First-principles data

| crystal | space group | case | experiment | method | remark | result |
|---|---|---|---|---|---|---|
| Hf3Zr3CN3 | P1 | neutral Hf vacancy (site 3 of 3), 30-atom cell | - | HSE12s | - | N(E) within ~0.4 eV of EF 0.352 states/eV per atom |
| Cu2BeSiS4 | I-42m | - | - | hybrid DFT (HSE06) | - | theoretical widest DOS gap near the Fermi level EF 2.756 eV; theoretical gap between the highest occupied and lowest unoccupied levels 2.756 eV |
| CoNiGe2 | Pmn21 | (010) surface, 10.6 Å film | - | SevenNet-l3i5 (machine-learned potential) | - | surface formation energy 1.54 J/m2 |
| intermetallic Rh7Ni | Fm-3m | substitutional Zn on the Ni site, on 1 of 4 sublattice sites | - | DFT-PBEsol | - | substitutional energy -0.78 eV |
| Ni2GaP | - | (010) film, about 8 Å thick (on the ordered crystal's own axes), with As for the outermost P | - | DFT (r2SCAN) | - | N(E) within ~0.2 eV of EF 0.480 states/eV per atom |
| BaB6 (barium hexaboride) | Pm-3m | - | volume = 11.11 Å³/atom (diffraction) | DFT (r2SCAN) | - | volume 11.1 Å3/atom |
| AlGa4P4As | I-4m2 | (100) slab, t_film = 7.8 Å | - | hybrid DFT (HSE06) | - | mean NN distance 2.348 Å; film thickness t from the outermost nuclear positions 6.557 Å; minimum nearest-neighbour distance 2.323 Å |
| intermetallic Ru2CoAl3 | P4/mmm | (101) slab, t_film = 8.4 Å | - | mTASK | - | theoretical band gap 0.00 eV |
| intermetallic La2PdGa10 | - | thin (101)-oriented layer, ca. 13 Å thick, in the ordered crystal's own setting | - | hybrid DFT (HSE06) | - | N(E) within ~0.2 eV of EF 0.253 states/eV per atom |
| calcium nickel silicide CaNiSi2 | Cmcm | (001) slab, t_film = 5.8 Å | - | mBEEF | - | theoretical band gap 0.00 eV |
| intermetallic Y3ZnAl2 | P-3m1 | - | - | DFT (r2SCAN) | - | volume 23.2 Å3/atom |
| sodium silver aluminum selenide NaAgAl2Se4 | I-4 | - | - | DFT (LDA) | - | volume 24.4 Å3/atom |
| lithium niobate-type magnesium metatitanate | - | substitutional Mn on the Ti site, Mn doping level: 12.5% | - | DFT (r2SCAN) | - | total magnetization of the cell 3 μB; maximum site-projected spin moment 2.596 μB |
| perovskite IrSrO3 | - | (100) slab, t_film = 5.6 Å | - | PET-OMat-S (machine-learned potential) | - | surface formation energy 0.88 J/m2 |
| intermetallic La3Bi7 | Cmmm | - | - | PET-MAD-S 1.6 (machine-learned potential) | - | volume 31.8 Å3/atom |
| intermetallic Mo5RuIrAl | Pmm2 | neutral antisite Ru on the Ir sublattice, supercell of 32 atoms | - | r2SCAN+SOC | - | N(E) within ~0.4 eV of EF 0.619 states/eV per atom |
| CaSnO3 | - | (110) film, about 12 Å thick (on the ordered crystal's own axes) | - | HISS | - | theoretical min. direct gap 3.897 eV |
| intermetallic BaSrAl4 | F-43m | neutral antisite Sr on the Ba sublattice, 24-atom supercell, elemental reference states | - | PET-MAD-S 1.6 (machine-learned potential) | - | ΔEf -0.17 eV |
| intermetallic YPdAuIn | F-43m | (110) slab, t_film = 7.2 Å | - | vdW-DF3-opt2 | doubtful: it includes the strain energy of another functional's geometry | surface formation energy 1.15 J/m2 |
| intermetallic Zn2Al7 | P-31m | substitutional Ni on the Zn site, on 1 of 6 sublattice sites | - | DFT (r2SCAN) | - | substitutional energy -0.90 eV |
| Cu2Ag2TeO6 | C2/m | (010) slab, t_film = 8.8 Å | - | DFT-PBEsol | not the ground state | N(E) within ~0.2 eV of EF 0.391 states/eV per atom; degree of spin polarisation around EF -45.16 %; maximum site-projected spin moment 0.588 μB |
| intermetallic Ti2Pd2Sn | R-3m | (10-11) slab, t_film = 3.7 Å | - | r2SCAN+SOC | - | work function Φ 3.80 eV |
| Al2NP | R3m | - | - | r2SCAN+D3(BJ) | - | unit cell dimension a 3.444 Å; unit-cell parameter c 17.34 Å |
| Sn6Ge5Si5 | P3m1 | substitutional As on the Ge site (site 3 of 5), on 1 of 15 sublattice sites | - | DFT (r2SCAN) | - | unit cell dimension a 4.197 Å; unit-cell parameter c 27.61 Å; avg. dopant–NN distance (4 neighbors) 2.669 Å; change in average atomic volume 0.290 % |
| PtAu4Cu5 | P4/mmm | (101) surface, 11.0 Å film | - | DFT (LDA) | doubtful: it includes the strain energy of another functional's geometry | surface formation energy 2.15 J/m2 |
| vanadium chromium gallium selenide V2Cr2GaSe8 | Imm2 | (110) slab, t_film = 10.1 Å | - | DFT-PBEsol | - | surface formation energy 0.37 J/m2 |
| Zn2Mg2S3Se | Pm | neutral Mg monovacancy (next to 4 S), supercell of 32 atoms | - | DFT (r2SCAN) | - | total magnetization of the cell 1.923 μB; maximum site-projected spin moment 0.280 μB |
| Ru4RhNi | P3m1 | (11-20) surface, 5.3 Å film | - | r2SCAN+rVV10 | doubtful | degree of spin polarisation around EF 1.07 %; maximum site-projected spin moment 1.390 μB |
| zircon-type scandium vanadate | - | (110) slab, t_film = 7.2 Å | - | DFT (r2SCAN) | - | E_vac − E_VBM 8.00 eV |
| lanthanum zinc oxide La3ZnO | Imma | neutral antisite La on the Zn sublattice, supercell of 30 atoms | - | DFT (LDA) | - | N(E) within ~0.4 eV of EF 0.738 states/eV per atom |
| intermetallic HfTi2Al4 | I4/mmm | - | - | hybrid DFT (HSE06) | - | N(E) within ~0.4 eV of EF 0.510 states/eV per atom |
| palladium germanide Pd2Ge | I4/mmm | neutral Pd monovacancy, supercell of 24 atoms | - | mBEEF | - | N(E) within ~0.4 eV of EF 0.377 states/eV per atom |